Compound, Symmetry, System, Functional, Volume [Å³/atom], experiment
LuYLi6As4, #12, -, PET-MAD-S 1.6+D3(BJ) (machine-learned potential), 16.6, -
SnCeO4, #123, (001) in-plane biaxial strain of -4.5%, rev-vdW-DF2, 12.0, -
TaZr2Mn, Immm, -, MACE-MPA-0 (machine-learned potential), 18.1, -
AlTlPAs, #115, -, PBEsol, 24.8, -
Pd2TaP2, #164, -, r2SCAN+rVV10, 15.6, -
PbSrSe2, #123, -, r2SCAN, 30.1, -
KZrF5, Immm, -0.5% biaxial strain in the (001) plane, SG4, 20.5, "unstrained KZrF5 (P-1): volume 13.64 Å³/atom (293 K, diffraction)"
Sr2CaSb2, #164, -, HSE06, 36.9, -
SiSb2Te4, #166, -, rev-vdW-DF2, 30.3, -
Sn4S5, #87, -, r2SCAN, 24.5, -
OsMn2C6As6, #162, -, r2SCAN, 22.0, -
rocksalt lanthanum nitride, -, -, PBEsol, 18.1, volume 18.30 Å³/atom (diffraction)